As measured, unstrained NaPO3 (P21/c) has a volume of 13.12 Å³/atom (diffraction). At the DFT-r2SCAN level, sodium metaphosphate (R-3c) (+3% biaxial strain parallel to (0001)) shows a mean atomic volume of 13.8 Å3/atom. According to optB88-vdW, TaReSe4 (P-6m2) (pressure: 1 GPa) has a mean atomic volume of 21.6 Å3/atom. According to optB88-vdW, indium(I) oxide (Pn-3m) has a mean atomic volume of 23.9 Å3/atom. According to DFT-r2SCAN, B6N5As (Cm) (pressure: 12 GPa) has a mean atomic volume of 6.8 Å3/atom. Experiment gives Bi (R-3m) a volume of 34.99 Å³/atom (4 K, diffraction). According to MACE-MPA-0 (machine-learned potential), bismuth-I has a mean atomic volume of 37.0 Å3/atom. At the SevenNet-l3i5 (machine-learned potential) level, Hf5AlSiC3 (R3m) shows a mean atomic volume of 15.6 Å3/atom. According to PET-MAD-S 1.6 (machine-learned potential), AuCu2AsS4 (P-42m) has a mean atomic volume of 19.5 Å3/atom. According to DFT (LDA), NbTa5 (Cmmm) has a mean atomic volume of 17.3 Å3/atom.